| formula | symmetry | case | observed | method | remark | result |
|---|---|---|---|---|---|---|
| CaCu2Al intermetallic | R-3m | - | - | HSE06 | - | K_0 55 GPa |
| SiSeS | Pbcm | Pbcm order with 33% unlike pairs | - | r2SCAN+D3(BJ) | - | ΔE_f -0.65 eV atom⁻¹ |
| InGa5Te3Se3 | Cm | biaxial ε_∥ = +1%, (001) plane | - | M06-SX | - | computed direct band gap 1.810 eV |
| Mn6Te5S | R3 | +1.6% uniaxial deformation along [11-20] | - | HSE06 | - | average lateral strain -0.452 % |
| C5H12Te4 | I-4 | - | - | LDA | - | computed direct band gap 2.255 eV |
| HfPdFeGa | F-43m | - | - | HSE06 | not the ground state | electronic DOS in a window of about ±0.2 eV centered on the Fermi energy 0.435 states/eV per atom; spin polarization near the Fermi level -7.97 %; Voigt–Reuss–Hill shear modulus 53.63 GPa; Hill Young's modulus E_H 142.3 GPa; C11 187.3 GPa; C12 111.2 GPa |
| CuAgGeS3 | Cm | - | - | PBEsol | - | volume 19.7 Å³ per atom |
| BeHg3S4 (beryllium mercury sulfide) | P-43m | - | - | r2SCAN | - | C44 31.28 GPa; Poisson's ratio ν_H in the Hill approximation 0.348; aggregate compressional wave velocity V_P 3.771 km/s; transverse sound velocity v_t of the polycrystalline aggregate 1.821 km/s; elastic Debye temperature θ_D 215.8 K |
| A-type Y2O3 | P-3m1 | - | - | GLLB-SC | - | m_h* (harmonic average over directions) 1.350 m0 |
| SrPb2Te3 (strontium lead telluride) | P-3m1 | at the lattice parameters of SrSn2Te3 | - | r2SCAN | - | C13 38.29 GPa; C33 68.58 GPa; C44 42.48 GPa; Poisson's ratio ν_H in the Hill approximation 0.271; aggregate compressional wave velocity V_P 3.394 km/s; transverse sound velocity v_t of the polycrystalline aggregate 1.902 km/s |
| MgPb3S4 | R-3m | - | - | PET-OMAD-S (machine-learned potential) | - | lowest optical-branch frequency at the BZ center (negative for an imaginary mode) 39.39 cm-1 |
| Tl2PBi | I-42d | - | - | r2SCAN | - | electronic DOS in a window of about ±0.2 eV centered on the Fermi energy 0.093 states/eV per atom |
| Y3CoGaS7 (yttrium cobalt gallium sulfide) | P6_3 | spin-unpolarized | Y3CoGaS7 (P63): a = 9.547 Å (powder XRD) | r2SCAN | - | lattice parameter a 9.542 Å; lattice parameter c 6.110 Å; density 4.273 g/cc; mean distance to the closest neighbouring atom 2.410 Å |
| Be2GeSiAs4 | Fmm2 | - | - | PBEsol | - | energy relative to the I-4 ordering 3.214 meV atom⁻¹ |
| PbNi2F6 (lead nickel fluoride) | P-31m | - | - | HSE06 | - | maximum local spin moment 1.786 Bohr magnetons |
| Ag4CuAuNb2Te8 | I-4m2 | - | - | HSE06 | - | lattice parameter a 9.146 Å; lattice parameter c 12.36 Å; density 6.097 g/cc; mean distance to the closest neighbouring atom 2.675 Å; shortest bond length from Cu to its first coordination sphere 2.597 Å; maximum distance from Cu to its first-shell neighbors 2.597 Å |
| In4AlP4Sb | R3m | uniaxial strain ∥ [0001]: +1%, transverse dimensions constant | - | mBEEF | - | strain energy 0.904 meV atom⁻¹; uniaxial stress σ (positive in tension) 1.241 GPa |
| W5Mo | C2/m | - | - | EAM (force field) | - | volume 15.9 Å³ per atom |
| CdIn2SiO6 | R3 | R3 order with 62% unlike pairs | - | PBEsol | doubtful | m_h* (harmonic average over directions) 2.505 m0 |
| HAlSeO5 | C2/c | - | - | DSH | - | computed band gap E_g 7.75 eV |
| Mo4VN4 (molybdenum vanadium nitride) | I4/m | - | - | SOGGA11 | - | volume 10.2 Å³ per atom |
| Ba4CoCuSi6 (barium cobalt copper silicide) | Fmm2 | - | - | PBEsol | - | volume 24.0 Å³ per atom |
| TiMoAs2 (titanium molybdenum arsenide) | Pmc2_1 | - | - | r2SCAN | - | volume 16.7 Å³ per atom |
| TbMnSb2 | P4/nmm | - | - | PET-OMat-S (machine-learned potential) | - | Voigt–Reuss–Hill shear modulus 35.92 GPa; Hill Young's modulus E_H 86.93 GPa; Poisson's ratio ν_H in the Hill approximation 0.210; aggregate compressional wave velocity V_P 3.518 km/s; transverse sound velocity v_t of the polycrystalline aggregate 2.131 km/s; elastic Debye temperature θ_D 243.1 K |